DFT results

formula  symmetry  system  measured  method  remark  theoretical smallest valence-to-conduction band gap at the same k-point [eV]
zinc-blende boron arsenide  -  -  smallest direct gap = 4.12 eV (298 K, ellipsometry)  HSE06  -  4.184
monoclinic ZrHfS4  C2/m  (100) plane strained biaxially by +1%  -  HSE06@PBE  -  1.749
cubic lanthanum aluminum oxide  Pm-3m  (111) plane strained biaxially by +1.5%  unstrained LaAlO3 (R-3c): band gap = 5.6 eV (single crystal, optical measurement)  GW (G0W0@PBE)  -  4.762
cubic Cd4S3Se  P-43m  uniaxial strain ∥ [110]: -2%  -  HSE06@PBE  -  1.635
rhombohedral NaOH (sodium hydroxide)  R3m  -  -  PBE0@PBE  -  5.975
monoclinic Zn2MgO3  Cm  uniaxial strain ∥ [010]: -1%  Zn2MgO3 (alloy, P63mc): band gap = 3.99 eV (film, optical transmission)  PBE  -  1.387
Sb2Te3 (antimony tritelluride)  -  2D form, uniaxial strain of +1% in the sheet plane, transverse to the shortest primitive vector  -  HSE06@PBE  -  1.154
orthorhombic NbTa2SbO10  Amm2  -  -  r2SCAN+D3(BJ)  -  3.418
B3P2As  I-4m2  -1% uniaxial strain along [100]  -  GFN1-xTB (tight binding)  -  1.948
Ga2Te2Se  -  2D form  -  HSE06  -  1.451
Ga2PAs  P3m1  +3% biaxial strain in the (0001) plane, other dimensions held  GaP0.5As0.5 (alloy, F-43m): smallest direct gap = 2.04 eV (polycrystal, 1e+17 carriers per cm³, 300 K, electroreflectance)  GLLB-SC  -  1.097
tetragonal Hf3Sr4O10  I4/mmm  -  -  r2SCAN  -  4.458
cubic Na3OCl  Pm-3m  (111) plane strained biaxially by +2%  -  HSE06@PBE  -  3.541
YAH (yttrium orthoaluminate)  -  -  -  HSE06@PBE  -  5.749
Y4MgZnS8  F-43m  +1.5% uniaxial strain along [111], other dimensions held  -  HSE06@PBE  -  2.184
tetragonal perovskite sodium tantalum oxide  -  -  NaTaO3 (orthorhombic, Pnma): band gap = 4.1 eV (direct)  HSE06@PBE  -  4.548
trigonal Mg4SSeTe2  P3m1  -  -  HSE06  -  2.607
tetragonal Zn4SeTe3  P4mm  -  -  MS2  -  0.644
monoclinic AlB7N8  Cm  -  -  HSE06@PBE  -  3.656
trigonal InCu2GaO4  P-3m1  -  -  HSE06  -  2.800
tetragonal ZrGeSi2O8  I-4  (001) plane strained biaxially by +0.75%  -  AM05  -  2.248
stannite-type GaZn2CuS4  -  under uniaxial strain of +2% in the [001] direction, other dimensions fixed  -  HSE06+D3(BJ)  -  2.595
SbBiSe2Te  -  sheet  -  PBEsol  -  1.145
InGaAlN3  Cc  -  -  PBE0  -  3.425
wurtzite aluminum nitride  -  (10-10) plane strained biaxially by +1%  unstrained AlN (wurtzite, P63mc): band gap = 6.2 eV (298 K)  PW91  -  3.981
monoclinic Al3GaZn6O12  Cm  uniaxial strain ∥ [001]: +2%  -  PBE0  -  3.892
trigonal Ga2TeSe  P3m1  (0001) plane strained biaxially by +1.6%  GaTe0.5Se0.5 (alloy, monoclinic, C2/m): band gap = 1.8 eV (nanostructure, photoluminescence)  vdW-DF-cx  -  0.278
GeSi6C7  R3m  -  -  PBEsol  -  3.000
cubic TiZrPbSrO6  F-43m  +3.6% (001) biaxial strain, out-of-plane dimension fixed  -  PBE  -  2.235
rhombohedral InB3P2Sb2  R3m  -  -  HSEsol  doubtful: the step to a band edge, which was taken from another method's bands, may not hold here  0.722
tetragonal TiBaO2S  P4/mmm  pressure: 7.5 GPa  -  HSE06  -  1.656
tetragonal In2PAs  P-4m2  (110) plane strained biaxially by +2%  -  r2SCAN  doubtful: the gap is so narrow that the bands may be crossed or inverted  0.088